Task: estimate the r2SCAN+rVV10 result for HoBiS3 (space group Pnma).
Answer: cell volume per atom 22.9 Å³/atom

Task: estimate the HSEsol result for SnBe16Zn15Te32 (space group No. 119).
Answer: cell volume per atom 25.2 Å³/atom

Q: What does DFT (r2SCAN) give for ScHo3O6 (space group No. 206) (nonmagnetic calculation)?
A: The cell volume per atom is 13.9 Å³/atom.

Task: estimate the HSE06+D3 result for Sn3BaS4 (space group No. 6).
Answer: cell volume per atom 25.0 Å³/atom

Task: estimate the DFT (r2SCAN) result for RuNi3Si2 (space group No. 26).
Answer: cell volume per atom 11.4 Å³/atom

Q: What does r2SCAN+rVV10 give for Sn3AgRb (space group No. 107)?
A: The cell volume per atom is 28.9 Å³/atom.

Task: estimate the DFT (r2SCAN) result for ZrGeTe3 (space group No. 148).
Answer: cell volume per atom 31.2 Å³/atom

Task: estimate the DFT (r2SCAN) result for Be3SrO4 (space group No. 190).
Answer: cell volume per atom 10.2 Å³/atom
As measured, it has a volume of 10.21 Å³/atom (diffraction).

Q: What does r2SCAN+U give for MnLaSrSbO6 (space group No. 7)?
A: The cell volume per atom is 13.3 Å³/atom.

Task: estimate the DFT (r2SCAN) result for SnIn2CdN4 (space group No. 121).
Answer: cell volume per atom 15.6 Å³/atom

Task: estimate the r2SCAN+rVV10 result for VI2Br (space group C2/m).
Answer: cell volume per atom 33.0 Å³/atom

Q: What does r2SCAN+rVV10 give for YSb3Se6 (space group No. 11) (nonmagnetic calculation)?
A: The cell volume per atom is 28.6 Å³/atom.

Task: estimate the DFT (r2SCAN) result for AlCuTeSe (space group No. 9).
Answer: cell volume per atom 24.4 Å³/atom

Q: What does DFT (r2SCAN) give for Mo2B (dimolybdenum boride) (space group No. 63)?
A: The cell volume per atom is 12.1 Å³/atom.
When Mo2B (I4/mcm) is measured, the volume is 12.15 Å³/atom (diffraction).

Task: estimate the DFT (PBEsol) result for eta-Zn3Ti3O.
Answer: cell volume per atom 13.0 Å³/atom

Task: estimate the DFT (r2SCAN) result for Ga10CdO16 (space group No. 160).
Answer: cell volume per atom 10.7 Å³/atom

Q: What does r2SCAN+U give for Zr8Fe8Ca12Si3CO48 (space group No. 82)?
A: The cell volume per atom is 12.4 Å³/atom.

Task: estimate the DFT (r2SCAN) result for Ag3InP2O8 (space group No. 12).
Answer: cell volume per atom 12.6 Å³/atom

Q: What does r2SCAN+rVV10 give for CaP3 (calcium triphosphide) (space group No. 12)?
A: The cell volume per atom is 20.0 Å³/atom.

Q: What does hybrid DFT (HSE06) give for TiMg6O8 (space group No. 225)?
A: The cell volume per atom is 10.0 Å³/atom.

Q: What does r2SCAN+rVV10 give for Ta2CrS6 (space group No. 162)?
A: The cell volume per atom is 19.4 Å³/atom.

Q: What does DFT (r2SCAN) give for Zr2Ba2O5 (space group No. 123)?
A: The cell volume per atom is 16.3 Å³/atom.

Task: estimate the DFT (PBEsol) result for Sr15Cu8MgIr8O48 (space group P1).
Answer: cell volume per atom 12.1 Å³/atom

Q: What does r2SCAN+U give for magnesite (magnesium carbonate) (space group No. 167)?
A: The cell volume per atom is 9.3 Å³/atom.
Experimentally, it has a volume of 9.31 Å³/atom (diffraction).